Comparing methods with experiment: volume

### EuPt2 (Fd-3m)
| source | value | notes |
|---|---|---|
| PBE | 19.72 Å³/atom | calculated |
| MACE-MPA-0 (machine-learned potential) | 19.79 Å³/atom | calculated |
| r2SCAN | 19.35 Å³/atom | calculated |
| PBEsol | 18.73 Å³/atom | calculated |
| experiment | 18.59 Å³/atom | diffraction |

### C44H32 (P-1)
| source | value | notes |
|---|---|---|
| r2SCAN+rVV10 | 9.28 Å³/atom | calculated |
| experiment | 9.82 Å³/atom | 173 K, diffraction |

### Tl4HgBr6 (P4/mnc)
| source | value | notes |
|---|---|---|
| r2SCAN+rVV10 | 30.99 Å³/atom | calculated |
| experiment | 32.29 Å³/atom | diffraction |

### Na2MgInF7 (Pnma)
| source | value | notes |
|---|---|---|
| r2SCAN | 12.63 Å³/atom | calculated |
| experiment | 13.16 Å³/atom | diffraction |